{"compound": "YLaAsSb", "space_group": "R3m", "system": "neutral antimony on the arsenic site (Sb(As)), 28-atom cell", "method": "DFT-PBEsol", "density of states within about 0.4 eV of the Fermi level [states/eV per atom]": 0.195}
{"compound": "Nb₅Si₃", "space_group": "P6₃/mcm", "system": "niobium-site hafnium (Hf(Nb)) (8-fold site), 5% Hf", "method": "DFT-r2SCAN", "lattice constant a [Å]": 7.566, "lattice constant c [Å]": 5.271, "mean distance from the doped site to its 8 nearest neighbours [Å]": 2.691, "change in volume per atom [%]": 0.615}
{"compound": "AgAlSe2", "space_group": "R-3m", "system": "(10-10) surface, 6.4 Å film", "method": "DFT-r2SCAN", "mean distance to the nearest neighbour [Å]": 2.432, "distance between the film's outermost nuclei [Å]": 6.025, "shortest distance between two atoms [Å]": 2.308}
{"compound": "MoNb₂Ti", "space_group": "Fm3̄m", "system": "niobium-site tin (Sn(Nb)), 1 in 32", "method": "DFT-HSE06", "substitution energy [eV]": -1.4}
{"compound": "half-Heusler RhHfAs", "system": "neutral rhodium interstitial (Rhᵢ), 24-atom cell", "method": "DFT-PBEsol", "net spin moment of the cell [μB]": 1.074, "largest spin moment on one atom [μB]": 0.457}
{"compound": "AuPt₅Ca₈", "space_group": "I4̄", "system": "calcium-site cadmium (Cd(Ca)) (3-fold site), 1 in 16", "method": "DFT-HSE06", "density of states within about 0.4 eV of the Fermi level [states/eV per atom]": 0.339}
{"compound": "Ga₆Ir₂CeLa", "space_group": "Amm2", "method": "PET-OMat-S (machine-learned potential)", "volume [Å³/atom]": 20}
{"compound": "Ga₈Ni₄Ca", "space_group": "C2/m", "method": "DFT-r2SCAN", "density of states within about 0.4 eV of the Fermi level [states/eV per atom]": 0.340}
{"compound": "HfSTe", "space_group": "Pm", "method": "rev-vdW-DF2", "calculated band gap [eV]": 0.0}
{"compound": "InCs₃F₄", "space_group": "R3m", "method": "DFT-HSE06", "energy of formation [eV/atom]": -2.5}
{"compound": "CuBaSeF", "space_group": "P4/nmm", "system": "(100) slab, 8.3 Å film", "method": "DFT-PBEsol", "ionization energy [eV]": 3.4, "experiment": "CuBaSeF (P4/nmm): ionisation energy 5.17 eV (film, XPS/UPS)"}
{"compound": "AgCsO", "space_group": "I4/mmm", "system": "silver-site lead (Pb(Ag)), 1 in 12", "method": "DFT-PBEsol", "substitution energy [eV]": 0.4}
{"compound": "Bi₂NiCoZr₂", "space_group": "P4̄m2", "method": "DFT-HSE06", "remark": "doubtful", "energy of mixing from ZrNiBi and ZrCoBi in the F-43m structure [meV/atom]": -1.751}
{"compound": "ordered AlP₀.₅Sb₀.₅", "space_group": "I4̄2d", "system": "(110) slab, 4.1 Å film", "method": "r2SCAN+D3(BJ)", "surface energy [J/m2]": 0.7}
{"compound": "NiRh₂YB", "space_group": "P2/m", "system": "nickel-site copper (Cu(Ni)), 1 in 6", "method": "DFT-HSE06", "substitution energy [eV]": 0.9}
{"compound": "SnTi₂O₆", "space_group": "P3̄1m", "method": "DFT-PBEsol", "energy of formation [eV/atom]": -2.6}
{"compound": "AuCsTe₂Se", "space_group": "C2/c", "system": "(110) slab, 11.6 Å film", "method": "DFT-HSE06", "electron affinity [eV]": 3.4}
{"compound": "Sr3Pb2Nb4O15", "space_group": "P3m1", "method": "mBEEF", "calculated band gap [eV]": 3.3}
{"compound": "Sn₂FeBa₃O₉", "space_group": "P3̄m1", "system": "neutral barium-site vacancy (V(Ba)) (site 1 of 2), 30-atom cell", "method": "DFT-r2SCAN", "mean outward shift of the defect site's first shell of neighbours [Å]": 0.036, "largest shift of a host atom [Å]": 0.094}
{"compound": "Sn₂Fe₅Mn", "space_group": "Amm2", "method": "DFT-r2SCAN", "net moment [μB/atom]": 1.9}
{"compound": "reidite (ZrSiO₄)", "system": "silicon-site indium (In(Si)), 1 in 10", "method": "DFT-r2SCAN", "net spin moment of the cell [μB]": 1, "largest spin moment on one atom [μB]": 0.085}
{"compound": "Ni₂BaGe", "space_group": "P6₃/mmc", "system": "(101̄0) slab, 7.1 Å film", "method": "DFT-PBEsol", "work function [eV]": 3.0}
{"compound": "Ti4WCo3", "space_group": "P4/mmm", "method": "MACE-MPA-0 (machine-learned potential)", "shear modulus (Hill average) [GPa]": 50.14, "Young's modulus (Hill average) [GPa]": 137.2, "elastic constant C11 [GPa]": 243.2, "elastic constant C12 [GPa]": 157.0, "elastic constant C13 [GPa]": 128.8, "elastic constant C33 [GPa]": 245.6}
{"compound": "Ca3Ni4Si4N3", "space_group": "I4/mmm", "method": "HSE03", "density of states within about 0.4 eV of the Fermi level [states/eV per atom]": 0.198}